Simulation summary

r2SCAN meta-GGA run on (101)-oriented PtZn4 surface (I4/m, no. 87) finished: electron work function = 4.2 eV
r2SCAN meta-GGA run on MnCuAs (Pnma), interstitial Na (remark: may include the filling of a band) finished: voltage on addition of one Na atom = -2.29 V
HSE06 hybrid DFT run on ZnGa2GeAs4 (I-42m, no. 121) finished: theoretical minimum direct band gap = 1.27 eV, theoretical band gap with SOC = 1.16 eV
r2SCAN meta-GGA run on (041)-oriented Mn2Pt5Ge surface (Pbam, no. 55) finished: electron work function = 5.0 eV
r2SCAN meta-GGA run on (0001)-oriented Co2Ga3 surface (P-3m1, no. 164) finished: surface energy per unit area = 1.6 J/m2
r2SCAN+rVV10 run on (001)-oriented CuHg2GaS4 surface (I-42m, no. 121) (remark: about 0.6 eV more on a face of like energy) finished: E_vac − E_VBM (semilocal DFT) = 5.00 eV, E_vac − E_CBM (semilocal DFT) = 4.73 eV
r2SCAN meta-GGA run on galena (PbS) finished: atomic volume = 27 Å3/atom; vs experimental value: volume = 25.98 Å³/atom (200 K, diffraction)
r2SCAN+rVV10 run on (102)-oriented alpha-BaZn2As2 surface finished: surface energy per unit area = 0.8 J/m2
r2SCAN meta-GGA run on BaRuB (P4/nmm, no. 129) (remark: the magnetic order is undecided) finished: largest site-resolved magnetic moment = 0.10 Bohr magnetons, μ_0M_s = 0.11 T
r2SCAN+rVV10 run on Mn2FeSn3 (Cmmm) finished: magnetization M = 0.0 Bohr magnetons per atom
r2SCAN meta-GGA run on CaNb2Ir2 (I4/mmm, no. 139) finished: ΔHf = -0.6 eV atom⁻¹
r2SCAN meta-GGA run on ScTi (Pbcm) finished: atomic volume = 21 Å3/atom